Calculations on Cr3 Ge1 P1 (Cmcm, no. 63) with SevenNet-0 (machine-learned potential) yield a shear modulus (VRH average) of 35.79 GPa, a Young's modulus (Voigt–Reuss–Hill average) of 99.82 GPa, a Poisson's ratio (Hill) of 0.394, a longitudinal sound velocity v$_l$ (polycrystalline) of 5.681 km/s, an isotropic aggregate V$_S$ of 2.373 km/s and a θ$_D$^el of 335.1 K.

Calculations on C$_6$H$_{12}$N$_3$OP (R3m, no. 160) with HSE06+D3 yield a calculated min. direct gap of 5.628 eV.

Calculations on Cd1 Nd1 Rh2 (Pmma, no. 51) with r2SCAN yield a lowest ω$_{opt}$(Γ) (< 0 if imaginary) of 38.88 cm-1.

Calculations on Mo2 S6 W1 (P$\bar{6}$m2, no. 187) with r²SCAN+D3(BJ) yield an average volume per atom of 18.4 Å³ per atom.

Calculations on In3 Mg2 Mn1 S8 (R$\bar{3}$m, no. 166) with MGGAC yield a net spin moment of 0.29 μB/atom.

With r²SCAN+rVV10, we obtain for MnSnS4 (P2/m) (spins alternating (010) planes) a maximum spin magnetic moment on a single atom of 3.178 μ_B and an energy relative to the FM-initialized state of 47.80 meV per Mn atom.

With LAK, we obtain for Pb2CdSSe2 (I4mm) (remark: doubtful: it includes the strain energy of another functional's geometry) a formation enthalpy of -0.67 eV/atom.

With LDA, we obtain for Al4 Co5 Pb1 (P4/mmm, no. 123) a density of states within about 0.2 eV of the Fermi energy of 0.550 states/eV per atom and a maximum spin magnetic moment on a single atom of 0.000 μ_B.

With AM05, we obtain for Ag1 Au1 Cs6 O2 (P$\bar{6}$m2, no. 187) a formation enthalpy of -0.79 eV/atom.

With LDA, we obtain for V2B (I4/mcm) (at 5 GPa) a density of states within about 0.2 eV of the Fermi energy of 0.596 states/eV per atom.

Calculations on Au3 Mg4 (I4/mmm, no. 139) with PET-OMat-S (machine-learned potential) yield a c$_{44}$ of 30.38 GPa and a Poisson's ratio (Hill) of 0.344.

With PBEsol, we obtain for Al1 Cu4 Ni2 (R3m, no. 160) ((0001) in-plane biaxial strain of -2.4%, no out-of-plane cell relaxation) (remark: doubtful) a DOS spin polarization near E$_F$ of -17.45 %, a maximum spin magnetic moment on a single atom of 0.228 μ_B and a strain energy of 17.66 meV atom⁻¹.

With LDA, we obtain for Co1 Fe1 Pd1 Pt1 (Pmmm, no. 47) a net spin moment of 1.34 μB/atom.

With PET-MAD-S 1.6+D3(BJ) (machine-learned potential), we obtain for Mg1 S1 Se1 Zn1 (Pm, no. 6) (+0.8% biaxial strain parallel to (001)) a strain energy of 1.009 meV atom⁻¹ and a mean biaxial stress (tension positive) of 0.897 GPa.

When Co4N (Pm-3m) at ambient pressure is measured, a = 3.738 Å. With r2SCAN, we obtain for γ′-tetracobalt nitride (at a pressure of 16 GPa) a unit-cell parameter a of 3.635 Å, a density ρ of 8.636 g/cm^3, an avg. NN distance r$_{NN}$ of 1.968 Å, a distance from nitrogen to the closest atom in its first coordination shell of 1.817 Å, a distance from N to its farthest first-shell neighbor of 1.817 Å and a ΔV/V$_0$ of -5.846 %.

Calculations on Cr4 La1 Se8 (R$\bar{3}$m, no. 166) (FM) with PBEsol yield a calculated energy gap of 0.00 eV.

Calculations on Ta4SeS11 (Pm) (-2% biaxial strain in the (010) plane) with r²SCAN+D3(BJ) yield a unit-cell parameter a of 9.279 Å, a b of 3.414 Å, a c of 9.625 Å, a density ρ of 6.579 g/cm^3, an avg. NN distance r$_{NN}$ of 2.454 Å and a distance from selenium to the closest atom in its first coordination shell of 2.411 Å.

In the lab, ZrSe3 (ZrSe3 type, P21/m) at ambient pressure shows an optical gap of 1.25 eV. With HSE06+D3(BJ), we obtain for ZrSe3 (Cmcm) (at 4 GPa) a calculated energy gap of 0.46 eV.

Calculations on Al1 C3 Cr2 Ta2 (P6$_3$/mmc, no. 194) with PBEsol+DMFT yield a maximum long-time d-shell magnetic moment in the paramagnetic phase of 0.617 μ_B, a highest instantaneous on-site magnetic moment of the d electrons of 2.018 μ_B and a quasiparticle mass renormalization of 1.578.

Calculations on CdBe3S3Te (R3m) with r2SCAN yield a calculated min. direct gap of 1.902 eV.

Calculations on AgCuAu3Sn3 (P3m1) (-1.5% biaxial strain in the (10-10) plane) with PBEsol yield an average volume per atom of 20.6 Å³ per atom.

Calculations on BaAl2O4 (P6322) (-1.2% uniaxial strain along [0001]) with HSE06 yield a ⟨ε$_⊥$⟩ of 0.279 %.

With r2SCAN, we obtain for Co2 Rh3 V3 (Immm, no. 71) (at a pressure of 12 GPa) a net spin moment of 0.23 μB/atom.

With HSE06, we obtain for Al2 Pd1 Pt3 Y2 (P3m1, no. 156) (-1.5% axial strain along [0001] at fixed cross-section) a density of states within about 0.2 eV of the Fermi energy of 0.445 states/eV per atom.

With LDA, we obtain for magnesium acetylide (MgC$_2$) (P4$_2$/mnm, no. 136) a photon energy at which the absorption coefficient reaches 10 μm⁻¹ of 4.526 eV, an optical reflectance for 589 nm light of 16.06 %, a refractive index at 589 nm of 2.337, a k at 589 nm of 0.000, a refractive index at 193 nm of 1.713 and a k at 193 nm of 2.104.

Calculations on Mn4Ru8SbAs3 (Pm-3m) (-1.5% uniaxial strain along [001]) with r2SCAN yield an average volume per atom of 13.8 Å³ per atom.

With HSE06+D3(BJ), we obtain for Se1 Te1 Ti1 (P2$_1$/m, no. 11) a density of states within about 0.2 eV of the Fermi energy of 0.156 states/eV per atom.

Calculations on Cl6 Cs2 Na1 Ti1 (Fm$\bar{3}$m, no. 225) with PET-OMat-S (machine-learned potential) yield an average volume per atom of 29.4 Å³ per atom.

Calculations on C$_6$H$_{18}$N$_8$O$_6$Se$_2$ (P$\bar{1}$, no. 2) with r²SCAN+D3(BJ) yield a density ρ of 2.070 g/cm^3, an avg. NN distance r$_{NN}$ of 1.119 Å, a unit-cell parameter a of 6.949 Å, a b of 7.146 Å, a c of 7.951 Å and a mean first-shell distance ⟨R⟩ for the Se site of 1.834 Å.

Calculations on Mg1 Mn1 Nb6 (Pm$\bar{3}$, no. 200) (uniaxial strain ε = -1.6% along [111]) with r²SCAN+SOC yield an average volume per atom of 17.1 Å³ per atom.

In experiments on Ar (Fm-3m), the band gap is 14.2 eV (exciton series limit in absorption and reflection). Calculations on fcc Ar (Fm-3m) with HISS yield a calculated min. direct gap of 11.04 eV and a harmonic mean of the directional hole effective masses of 3.595 m_e.

Calculations on LiRuO3 (R3c) with MACE-MPA-0 (machine-learned potential) yield an average volume per atom of 10.0 Å³ per atom.